{"formula": "a-Al2O3 with an OH site density of 7.2 sites/nm²", "case": "reaction Mo(CO)6 → Mo(CO)5* + CO at a full inhibitor layer of acetylacetone (enol) (bound by Hacac + OH* → C5H7O2* + H2O; 3.6 per nm²), supercell area of 1.11 nm²", "xc": "ωB97M-V//r²SCAN+rVV10", "remark": "not checked against measurements; a surface atom is drawn up, over an unknown barrier; one patch of a glass that a learned potential made; the slab has a lower form", "ΔE_r for forming the adsorbed products from the non-interacting reactants [eV]": 1.07, "net reaction energy with reactants and products at infinite separation [eV]": 1.08}
{"formula": "the reaction AlH(CH3)2Cl* → AlH(CH3)2* + Cl* on Al/Ni-terminated NiAl(110)", "xc": "optB88-vdW//rev-vdW-DF2", "remark": "this method puts whole depositions too far uphill", "reaction energy at infinite separation of the adsorbed species [eV]": -0.21}
{"formula": "H-terminated Si(001)-(2×1) except at the reaction site", "case": "reaction AsH3(g) → AsH2* + H* (dissociative adsorption; AsH2 goes to the Si atom and H to the Ge atom) at the two atoms of one dimer (bare Si and bare Ge), surface supercell of 2.36 nm²", "xc": "transition-state theory on HSE06-D3(BJ)//r²SCAN+rVV10", "remark": "r2SCAN+rVV10 missed its lab check on barriers", "log₁₀ of the rate of crossing the barrier from the gas, per free site, in s⁻¹, at p = 1 Torr and T = 600 °C": 4.6, "log₁₀ of the rate of crossing the barrier from the gas, per free site, in s⁻¹, at p = 1 Torr and T = 800 °C": 4.2, "log₁₀ of the rate of crossing the barrier from the gas, per free site, in s⁻¹, at p = 1 Torr and T = 1000 °C": 4.1, "log10 k (s⁻¹) for barrier crossing from the adsorbed state, 400 °C": 8.2, "log10 k (s⁻¹) for barrier crossing from the adsorbed state, 600 °C": 9.2, "log10 k (s⁻¹) for barrier crossing from the adsorbed state, 800 °C": 9.8}
{"formula": "clean (0001) surface of ruthenium", "case": "reaction Hf(NMe2)4 → Hf(NMe2)3* + NMe2* (Hf(NMe2)4 = tetrakis(dimethylamido)hafnium) at a full inhibitor layer of butanethiol (bound by BuSH → C4H9S* + ½ H2; 5.7 per nm²), less one molecule per cell,, supercell area 1.57 nm², p_gas = 10 Pa", "xc": "transition-state theory on optB88-vdW//r²SCAN+rVV10", "remark": "not checked against measurements; from a constrained structure, not a true saddle; the final products' energy is unknown; with estimated vibrations", "log10 of the net rate per site in s⁻¹ at 150 °C, ignoring competing reactions": -55.8, "log10 of the net rate per site in s⁻¹ at 250 °C, ignoring competing reactions": -46.4, "log10 of the net rate per site in s⁻¹ at 350 °C, ignoring competing reactions": -40.0}
{"formula": "OH-terminated α-cristobalite SiO2(101) with 4.9 single Si-OH groups per nm²", "case": "band of the rock of CH3 bonded to N (the 3rd highest in wavenumber of 5 such; 2 modes per cell) at the reacting site after the step O-H* + SiMe2(NMe2)2 → O-SiMe(NMe2)2* + CH4, simulation cell of 1.6 nm²", "xc": "PBEsol", "remark": "such values missed their lab check in r2SCAN+rVV10; the product may have lower forms", "harmonic freq. (intensity-weighted avg.) [cm-1]": 1134}
{"formula": "the gas-phase reaction PH2(NCO) → PH2 + NCO", "xc": "a collision-limit estimate on CCSD(T)//PBE0-D3(BJ)", "remark": "not checked against measurements", "log10 of an upper bound on the high-pressure rate constant in s⁻¹ at 200 °C": -20.0, "log10 of an upper bound on the high-pressure rate constant in s⁻¹ at 300 °C": -13.4, "log10 of an upper bound on the high-pressure rate constant in s⁻¹ at 400 °C": -8.7}
{"formula": "L12 LuGa3", "expt.": "electron–phonon coupling constant = 0.55 (cubic AuCu3-type, single crystal, by McMillan's formula, specific heat with McMillan inversion)", "xc": "r²SCAN with spin–orbit coupling", "remark": "not checked against measurements", "λ_ep": 0.642, "transport e-ph coupling strength λ_tr": 0.651, "logarithmic average phonon frequency ω_log [meV]": 12.7}
{"formula": "a-InGaZnO (In:Ga:Zn = 5:1:3)", "case": "O atom (bonded to 4 In; 3.97 Å from the defect) at an O vacancy (charge +2; the missing O was bonded to 4 In; nearest metals In at 2.1 Å, In at 2.4 Å, In at 2.5 Å, In at 2.6 Å and Zn at 3.7 Å)", "xc": "HSE06 on r²SCAN geometries", "remark": "such values missed their lab check; a learned potential made the glass; the sign means little, as η is near 1", "nuclear quadrupole coupling constant C_Q of ¹⁷O [MHz]": -1.32}
{"formula": "the reaction AlClI2* → AlI2* + Cl* on Al/Co-terminated CoAl(110)", "xc": "r²SCAN+rVV10//rev-vdW-DF2", "remark": "the same calculation in rev-vdW-DF2 missed its lab check; the slab's lower magnetic state isn't used", "E_a,app (from the gas-phase reactant) [eV]": -2.75}
{"formula": "gas-phase EI fragmentation pathway GeH3(NiPr2) + e⁻ → GeH2(NiPr2) + H⁺ + 2e⁻", "xc": "B2GP-PLYP-D3(BJ)//ωB97X-D3(BJ)", "remark": "not checked against measurements", "0 K thermochemical threshold energy [eV]": 16.83}
{"formula": "InGaZnO4 quenched into the amorphous state at 3 K ps⁻¹", "case": "In atom (neighbours O at 2.12, 2.12, 2.19 and 2.20 Å; H at 1.81 Å; nearest metal Zn at 3.21 Å; 1.81 Å from the defect) at an O vacancy holding two H (charge 0; as two H on metals; the missing O was bonded to 3 Ga; nearest metals Ga at 1.6 Å, Ga at 2.1 Å, Ga at 2.8 Å, Ga at 2.9 Å and Zn at 3.3 Å)", "xc": "r2SCAN", "remark": "not checked against measurements; a learned potential made the glass; includes a lasting rearrangement of the glass; with the core hole its sign may differ", "initial-state In 1s core-level shift (CLS) from the mean In binding energy in the defect-free film [eV]": 0.06, "defect-induced initial-state shift in the In 1s binding energy of the same atom [eV]": -0.61}
{"formula": "Mn/Cu(111) (single adatom, B step, triangular microfacet)", "xc": "RPBE", "remark": "the same calculation in r2SCAN+rVV10 missed its lab check on metal adatoms", "adsorption energy at the step foot, relative to the free atom (negative = bound) [eV]": -2.653}
{"formula": "a-InGaZnO (In:Ga:Zn = 1:1:2)", "case": "Zn atom (with a share of the trapped electrons; neighbours O at 1.94, 1.99 and 1.99 Å; nearest metal In at 2.53 Å; 4.38 Å from the defect) at interstitial H (charge -1; as a hydroxyl; nearest metals Zn at 2.6 Å, Zn at 2.6 Å, Ga at 2.6 Å, Ga at 2.6 Å and In at 2.9 Å)", "xc": "r2SCAN", "remark": "not checked against measurements; a learned potential made the glass; metals trap two of the electrons, and in HSE06 such forms are almost never as stable as charge +1; includes a lasting rearrangement of the glass; without the cell's charged background, about 0.2 eV higher per unit of positive charge; with the core hole its sign may differ", "initial-state Zn 1s core-level shift (CLS) from the mean Zn binding energy in the defect-free film [eV]": 0.90, "defect-induced initial-state shift in the Zn 1s binding energy of the same atom [eV]": 0.73}
{"formula": "solid Hf(C6H7N2)2(NMe2)2 (C6H7N2 has SMILES CN=c1cccc[n-]1)", "case": "molecular crystal, space group Fdd2, 2 formula units per primitive cell, hypothetical packing copied from the Ti analogue", "xc": "r²SCAN+rVV10//rev-vdW-DF2", "remark": "the same calculation in rev-vdW-DF2 missed its lab check on differences between like compounds", "E_sub (no ZPE or thermal corrections) [kJ mol⁻¹]": 137.3, "estimated sublimation enthalpy ΔH_sub at 298 K (static ΔE_sub − 2RT) [kJ mol⁻¹]": 132.4}
{"formula": "amorphous gallium zinc oxide with an atomic Ga:Zn ratio of 1:1", "case": "Ga atom (neighbours O at 1.83, 1.84, 1.85 and 1.89 Å; nearest metal Zn at 3.00 Å; 3.2 Å from the defect) at interstitial H (charge 0; as H on metal; nearest metals Zn at 1.7 Å, Zn at 1.8 Å, Ga at 3.2 Å, Ga at 3.3 Å and Ga at 3.3 Å)", "xc": "LAK on r²SCAN geometries", "remark": "a learned potential made the glass; the structure isn't a minimum in HSE06; this form is never the stable one in HSE06", "s-channel spin population in the atom's projector augmented-wave sphere [electrons]": -0.002, "p-orbital spin population in the atom's PAW sphere [electrons]": -0.002, "spin-up minus spin-down d occupation in the atom's PAW sphere [electrons]": 0.002}
{"formula": "the gas-phase ion-pair formation e⁻ + GeMeEt → GeEt⁺ + CH3⁻ + e⁻", "xc": "ωB97M-V//ωB97X-D3(BJ)", "remark": "not checked against measurements", "0 K thermochemical threshold energy [eV]": 9.43}
{"formula": "S substituting for Sc at the Σ5 (210)[001] symmetric tilt grain boundary in L12 Al3Sc", "case": "0.89 solute atoms per nm²", "xc": "PBEsol", "remark": "not checked against measurements", "ΔE_seg, most stable site, referenced to the like site in bulk Al3Sc (negative for binding) [eV]": -1.28}
{"formula": "Si dangling bond back-bonded to three O atoms near the interface of SiO2 on the polar (0001) and (000-1) faces of 4H-SiC", "case": "4.6 Å into the amorphous SiO2 from interface 1, the Si face, (0001), of 4H-SiC against SiO2, total charge 0, reaction: Si-H + NH3 → Si-NH2 + H2", "xc": "RPBE", "remark": "one path at one site in one model; an end point may not be fully relaxed; the path dips below its start; not checked against measurements", "energy of the initial state with respect to a lone neutral passivated site and a free NH3 molecule [eV]": 0.63}
{"formula": "gas-phase dissociative ionization e⁻ + MoCp2(OMe)2 → MoCp2(OMe)⁺ + OCH3 + 2 e⁻", "xc": "B2GP-PLYP-D3(BJ)//ωB97X-D3(BJ)", "remark": "not checked against measurements", "0 K thermochemical threshold energy [eV]": 7.84}
{"formula": "H-terminated Si(100)-(2×1), one H per dimer atom, after substituting Cl for 3.4 H per nm²", "case": "cell area 1.18 nm²", "xc": "r²SCAN+rVV10", "remark": "from a provisional projection", "mean ICOHP per Cl-Si bond, added Cl with 1 Si neighbors [eV]": -7.07, "mean ICOBI per Cl–Si bond, added Cl with 1 Si neighbours": 0.89}
{"formula": "a-InGaZnO (In:Ga:Zn = 2:1:1)", "case": "O atom (bonded to 2 In, 1 Ga and 1 Zn; 2.63 Å from the defect) at an O vacancy (charge +2; the missing O was bonded to 2 In and 2 Ga; nearest metals In at 2.2 Å, In at 2.5 Å, Ga at 2.5 Å, Ga at 2.6 Å and In at 3.0 Å)", "xc": "r2SCAN", "remark": "not checked against measurements; a learned potential made the glass; includes a lasting rearrangement of the glass; without the cell's charged background, about 0.2 eV higher per unit of positive charge; with the core hole its sign may differ", "initial-state O 1s core-level shift (CLS) from the mean O binding energy in the defect-free film [eV]": 0.05, "defect-induced initial-state shift in the O 1s binding energy of the same atom [eV]": 0.42}
{"formula": "diamond-cubic germanium", "case": "v_{Ge}, at the measured lattice, charge -2, spin 1, about C3v symmetry, nucleus: Ge with 4 Ge at 2.45 to 2.47 Å, 4.27 Å from the atom with the most spin, mean of 6 alike", "xc": "HSE06", "remark": "the ground state is unsure; probably depends on the cell's size; sensitive to the k-mesh", "Voronoi atomic spin population ρ [electrons]": 0.036, "net s-electron spin within the atom's projector augmented-wave sphere [electrons]": 0.002, "p-orbital spin population in the atom's PAW sphere [electrons]": 0.020, "atomic d spin population ρ_d (PAW sphere) [electrons]": 0.001}
{"formula": "bimolecular gas-phase exchange MoF5 + AlH3 → MoHF4 + AlH2F", "xc": "CCSD(T)//ωB97X-D3(BJ)", "remark": "not checked against measurements", "Δ_rH(298 K) [kJ mol⁻¹]": -108.4}
{"formula": "AlMe3 adsorbed on bare anatase TiO2(101)", "case": "not dissociated, surface concentration 0.86E14 cm-2", "xc": "r²SCAN+rVV10", "remark": "not checked against measurements; counts from the monomer, though the vapour can be largely dimers", "adsorption energy E_ads (negative = exothermic) [eV]": -1.65}
{"formula": "amorphous indium gallium oxide with an atomic In:Ga ratio of 2:1", "case": "In atom (bonded to 5 O at 2.03 to 2.39 Å), defect-free quenched configuration #1", "xc": "r²SCAN with semicore states", "remark": "such values missed their lab check, which had only other elements; a learned potential made the glass", "¹¹⁵In NQCC (C_Q) [MHz]": -196}
{"formula": "reaction Ir(MeCp)(cod)(g) + 9/4 CH3OH(g) → Ir(s) + 7 C2H4(g) + 9/4 CO(g)", "case": "cod: 1,5-cyclooctadiene", "xc": "optB88-vdW//rev-vdW-DF2", "remark": "this method missed its lab check, putting depositions too far uphill", "electronic energy change of the reaction, ΔE [eV]": 4.76, "reaction free energy at 200 °C with each gas at 1 bar [eV]": -0.77, "reaction free energy at 300 °C with each gas at 1 bar [eV]": -1.80, "reaction free energy at 400 °C with each gas at 1 bar [eV]": -2.81}
{"formula": "gas-phase reaction Sn(iBu)4 → SnH(iBu)3 + Me2C=CH2", "xc": "transition-state theory on ωB97M-V//PBE0-D3(BJ)", "remark": "not checked against measurements", "log10 of the high-pressure-limit rate constant in s⁻¹ at 200 °C": -19.5, "log10 of the high-pressure-limit rate constant in s⁻¹ at 300 °C": -13.7, "log10 of the high-pressure-limit rate constant in s⁻¹ at 400 °C": -9.6}
{"formula": "Al (aluminium)", "sg": "Fm-3m", "case": "isolated [110] wire in vacuum, 0.46 nm in diameter,, longitudinal transport at 300 K, 3 atoms per period", "xc": "PBEsol on rescaled r²SCAN geometries", "remark": "not checked against measurements", "ballistic conductance at E − E_F = -0.2 eV [G₀]": 4.65, "ballistic conductance at E − E_F = -0.1 eV [G₀]": 5.11, "ballistic conductance at E − E_F = +0.1 eV [G₀]": 4.57, "ballistic conductance at E − E_F = +0.2 eV [G₀]": 3.88}
{"formula": "wurtzite AlN with Ca on 8.33% of the cation sites and Ti on 8.33% of the cation sites", "case": "stress-free, one quasi-random Al40Ca4Ti4N48 cell", "xc": "r2SCAN", "remark": "the same calculation in r2SCAN+rVV10 missed its lab check", "optical dielectric constant normal to the c-axis": 4.70, "high-frequency relative permittivity ε_∞ along c": 4.97}
{"formula": "the reaction MoH(CO)2* → Mo(CO)2* + H* on Mo(110)", "xc": "non-spin-polarized r²SCAN+rVV10//rev-vdW-DF2", "remark": "the same calculation in rev-vdW-DF2 missed its lab check; these minima needn't be the lowest", "activation barrier of the forward step, referenced to the local minimum just before the saddle point [eV]": 0.176, "activation energy for the back reaction from the local minimum just after the saddle point [eV]": 0.237}
{"formula": "4H-SiC", "sg": "P63mc", "case": "interstitial C next to interstitial C, 4H polytype, charge +2, Cs symmetry, local vibrational mode: the 2nd highest of 4", "xc": "HSE06 at r²SCAN's lattice", "vibrational frequency in the harmonic approximation [cm-1]": 1413}
{"formula": "Ti-doped polar orthorhombic HfO2 (Pca2₁) with Ti on 12.5% of cation sites", "case": "(001) thin film under 0% epitaxial strain, equal biaxial, one Hf28Ti4O64 SQS supercell, single-domain, Cartesian 1 along the longest lattice vector of the polar cell, 3 along +P with fluorite as the zero of polarization", "xc": "r²SCAN+rVV10", "remark": "not checked against measurements", "stiffness coefficient C44 [GPa]": 92, "stiffness coefficient C55 [GPa]": 86, "stiffness coefficient C66 [GPa]": 133}